Calculated properties

* Pt2ZnAlGeSi (Pnma): r2SCAN magnetic moment 0.0 μB/atom
* α-SnSe (Pnma), (100) surface: r2SCAN+rVV10 ionization potential 4.9 eV [experimental value: ionisation energy = 4.92 eV (orthorhombic (GeS-type, Pnma), (100) face, XPS secondary cut-off)]
* orthorhombic Ti2BiAgO6 (Pmc21), (011) surface plane: r2SCAN+rVV10 (remark: perhaps lowered by a distortion) surface energy 1.2 J/m2
* wurtzite AlSb, carriers: electrons: PBEsol, with HSE06's band energies acoustic phonons' share of the electrons' resistance, to the nearest 5% 35 %, electrons' density-of-states mass on HSE06's bands 1.05 mₑ
* tetragonal Be2Ir2Ba (I4/mmm): PBEsol shear modulus 38 GPa, Young's modulus 97 GPa
* tetragonal YHfZr4GeNbO16 (P-42m): r2SCAN bulk modulus 192 GPa
* orthorhombic W2Na2O7 (Ima2): DD-r2SCANH with spin-orbit coupling excess of the least direct gap over the band gap by DD-r2SCANH 0.00 eV
* NaAg3NiPdO6 (R3c): r2SCAN magnetic moment 0.0 μB/atom
* LaY3Rh3PtSbTe3 (Amm2), temperature: 600, bands: hse06, carriers: holes, doping: 19: AMSET without the carriers' screening of phonons (r2SCAN's bands fitted to HSE06's, with spin-orbit coupling) Seebeck coefficient with 10¹⁹ holes per cm³ at 600 K by AMSET 277 μV/K, peak power factor with holes at 600 K by AMSET 32.8 μW/(cm K²), peak power factor with holes at 600 K by AMSET along the best axis 36.7 μW/(cm K²), ratio of the best axis's peak power factor with holes at 600 K by AMSET to the worst axis's at that doping 1.3, peak figure of merit with holes at 600 K for an assumed lattice 1.02
* monoclinic Ta2Ca2O7 (P21), temperature: 300: Boltzmann equation in r2SCAN mean lattice thermal conductivity in r2SCAN at 300 K 2.4 W/(m K), lattice thermal conductivity in its worst direction at 300 K by the Boltzmann equation in r2SCAN 1.70 W/(m K), ratio of the best direction's lattice thermal conductivity to the worst's at 300 K by the Boltzmann equation in r2SCAN 1.81, mean width of the phonons, as a share of their frequency, in r2SCAN at 300 K 2.7 %, share of the lattice thermal conductivity that is tunnelling between modes at 300 K by the Boltzmann equation in r2SCAN 28.80 %
* Cs2NiGeO4 (Pca21): r2SCAN+U theoretical band gap 3.1 eV
* monoclinic V3Bi2Cs3O12 (Cc), (22-1) surface plane: r2SCAN (remark: perhaps lowered by a distortion) surface energy 0.3 J/m2
* perovskite MnCaO3 (Pnma), start: r²SCAN: G₀W₀@r2SCAN band gap by G0W0 from r2SCAN 2.27 eV, least direct gap within one spin by G0W0 from r2SCAN 2.28 eV, splitting of the conduction edge between the spins by G0W0 from r2SCAN 0.00 eV, splitting of the valence edge between the spins by G0W0 from r2SCAN 0.00 eV [experimental value: optical gap = 1.55 eV (at room temperature, from the onset of optical conductivity)]
* monoclinic NdBN2 (P21), (100) surface plane: r2SCAN+rVV10 surface energy 1.4 J/m2
* trigonal V3BN (P-3m1): r2SCAN density 5.84 g/cm³, energy above competing phases 189 meV/atom, cohesive energy 5.83 eV/atom, states at Fermi level 0.56 per eV per atom
* NaLaHg2Ti4O12 (Imm2), no spin: r2SCANh formation energy -2.7 eV/atom
* rhombohedral NbHfC2 (R-3m), spin-orbit: if heavy: the Boltzmann equation for a metal (r2SCAN, scaled by Ziman's formula, with PBEsol's spin-orbit correction) phonon-limited resistivity at 77 K by Ziman's formula in r2SCAN, with any correction for spin-orbit coupling 2.20 μΩ cm
* tetragonal TiGeO4 (I-4m2): r2SCAN, from the elastic constants longitudinal sound speed of a polycrystal 8.11 km/s, shear sound speed of a polycrystal 4.05 km/s, Debye temperature from the elastic constants 604 K
* tetragonal Os4ZrHf2Sc (I4/mmm), (321) surface plane: r2SCAN surface energy 3.0 J/m2
* monoclinic AcTlO3 (P21/m): r2SCAN volume 20 Å³/atom
* monoclinic Al4Gd4O11 (Pm): r2SCAN formation energy -3.4 eV/atom
* tetragonal Nb8Ta4Hf2Sc (I4/m), spin-orbit: if heavy: Eliashberg theory (on r2SCAN's linear response, with PBEsol's spin-orbit correction) superconducting temperature by isotropic Eliashberg theory 14.1 K, superconducting temperature by anisotropic Eliashberg theory in r2SCAN, with any correction for spin-orbit coupling 14.4 K, electron-phonon coupling λ 1.38, logarithmic mean energy of the phonons that couple in r2SCAN, with any correction for spin-orbit coupling 12.1 meV, Sommerfeld coefficient γ in r2SCAN, with any correction for spin-orbit coupling 112.42 mJ/(mol K²), London penetration depth without defects in r2SCAN, with any correction for spin-orbit coupling 88 nm
* orthorhombic ordered Bi2Se1.5S1.5 (Pmc21): strained cells' stresses (r2SCAN+rVV10) longitudinal modulus, as AMSET was given it 58 GPa
* HfTiTaNb3O8N4 (P21): HSE06 volume 11 Å³/atom
* cubic Cu4MnY (F-43m): r2SCAN magnetic moment 0.7 μB/atom
* trigonal Nb3HfC4 (P-3m1): PBEsol magnetic moment 0.0 μB/atom
* monoclinic V3IrO9 (C2/c): r2SCAN+U+rVV10 bulk modulus 45 GPa
* cubic GaMg6NaO8 (Fm-3m): r2SCANh magnetic moment 0.0 μB/atom
* orthorhombic GaKSb4 (Pnma): HSE06 magnetic moment 0.0 μB/atom
* orthorhombic CaNaCsI3Br (Cmc21): r2SCAN density 3.79 g/cm³, energy above competing phases 55 meV/atom, cohesive energy 3.07 eV/atom
* monoclinic Lu2SiO5 (P21/c): r2SCAN lattice thermal conductivity in its best direction at 300 K by the Boltzmann equation in r2SCAN 4.70 W/(m K)
* tetragonal ordered Hf0.5Zr0.5N (I41/amd): r2SCAN formation energy -1.9 eV/atom